Calculated properties

## Ga₃Pd₄Mg (space group R-3m)
r2SCAN meta-GGA results
V/N: 14.8 Å³/atom

## MnNiLiO₄ (space group Imma)
r²SCAN+U results
V/N: 9.6 Å³/atom

## ZnRu₅Sc₂B₂ (space group P4/mbm)
r2SCAN meta-GGA results
V/N: 13.0 Å³/atom

## CrLiAsO (space group Pmma)
r2SCAN meta-GGA results
V/N: 14.2 Å³/atom

## Co₂Fe₁₅Nd₂ (space group R-3m)
r2SCAN meta-GGA results
V/N: 14.1 Å³/atom

## SnAg₄Mg (space group Cmmm)
r2SCAN meta-GGA results
V/N: 18.6 Å³/atom

## IrSmSb (space group Pnma)
r2SCAN meta-GGA results
V/N: 21.9 Å³/atom

## GaZn₂Ca (space group Amm2)
r2SCAN meta-GGA results
V/N: 18.9 Å³/atom

## MgCa (space group Pm-3m)
r2SCAN meta-GGA results
V/N: 31.3 Å³/atom

## CuO (space group I4/m)
r2SCAN meta-GGA results
V/N: 11.3 Å³/atom
lab value: CuO (C2/c): volume = 10.11 Å³/atom (diffraction)

## GaY₂CaN (space group P4/mmm)
r2SCAN meta-GGA results
V/N: 21.5 Å³/atom

## GaNi₂Ca₂ (space group Immm)
r2SCAN meta-GGA results
V/N: 19.3 Å³/atom

## ZrTe₂ (space group R-3m)
r²SCAN+rVV10 results
V/N: 32.1 Å³/atom

## CaBiO₅N (space group Imm2)
r²SCAN+rVV10 results
V/N: 14.5 Å³/atom

## PrPS (space group Pnma)
r2SCAN meta-GGA results
V/N: 22.6 Å³/atom

## CuC₅N₂H₅I (space group P-1)
r²SCAN+rVV10 results
V/N: 11.7 Å³/atom
lab value: volume = 12.04 Å³/atom (200 K, diffraction)